Computed values

- monoclinic LaO8ScTa2 (#8), +0.75% uniaxial strain parallel to [001]: SevenNet-0 (machine-learned potential) atomic volume 13.9 Å³ per atom
- CoTaSe2Te2 (P-6m2): r2SCAN density of states N(E) averaged over approximately EF ± 0.2 eV 0.718 states/eV per atom
- tetragonal Ba2O6TiZr (#123), -1% (110) biaxial strain: PBE out-of-plane strain normal to (110) 0.628 %
- orthorhombic HfGeO4 (hafnium germanate) (#59): LDA (remark: doubtful: it includes the strain energy of another functional's geometry) E_form -2.77 eV atom⁻¹
- BrGaS, sheet, using the CrSBr cell parameters: PBEsol E_vac − E_CBM 4.76 eV
- rhombohedral Ga3In4Sb7 (#160): PET-OMat-S (machine-learned potential) Voigt–Reuss–Hill shear modulus 19.77 GPa, E_Hill 50.47 GPa, single-crystal elastic constant C11 67.43 GPa, single-crystal elastic constant C12 25.22 GPa, single-crystal elastic constant C13 19.49 GPa, single-crystal elastic constant C33 75.79 GPa
- hcp yttrium, 1.5 GPa: PBE atomic volume 31.7 Å³ per atom [experimental value: Y (P63/mmc) at ambient pressure: volume 33.18 Å³/atom (diffraction)]
- orthorhombic B3N2P (#38): HSE06@PBE calculated minimum direct energy gap 1.497 eV
- GeI4Zn, sheet: PW91 ionization potential (IP) 5.62 eV
- tetragonal InN2Y (#123): r2SCAN atomic volume 13.8 Å³ per atom
- ZnBi2O6 (P42/mnm), +2% biaxial strain in the (001) plane: LAK elastic strain energy 6.105 meV per atom, direction-averaged in-plane stress σip (positive for tension) 3.719 GPa
- hexagonal InS (indium(II) sulfide) (#187), ε_biax = +3% in the (0001) plane, all other strains zero: B3PW91 calculated minimum direct energy gap 1.409 eV [experimental value: unstrained InS (β, orthorhombic): smallest direct gap 2.58 eV]
- trigonal S5Se3SnTaW2 (#156), +2.4% (0001) biaxial strain: vdW-DF-cx (remark: doubtful: the result may owe much to the strain of another method's geometry) density of states N(E) averaged over approximately EF ± 0.4 eV 0.313 states/eV per atom
- hexagonal IrRu (#187), -2% (0001) biaxial strain: r2SCAN+rVV10 density of states N(E) averaged over approximately EF ± 0.2 eV 0.857 states/eV per atom, mean carrier speed at the Fermi energy 5.935 10⁵ m/s, elastic strain energy 29.13 meV per atom, direction-averaged in-plane stress σip (positive for tension) -17.57 GPa
- corundum V2O3 (R-3c): SevenNet-l3i5 (machine-learned potential) (remark: doubtful: it relaxed to a cell whose proportions differ from the given one's by over 8%) atomic volume 10.7 Å³ per atom [experimental value: volume 9.86 Å³/atom (diffraction)]
- cubic AuHf (#221): MACE-MPA-0 (machine-learned potential) atomic volume 19.7 Å³ per atom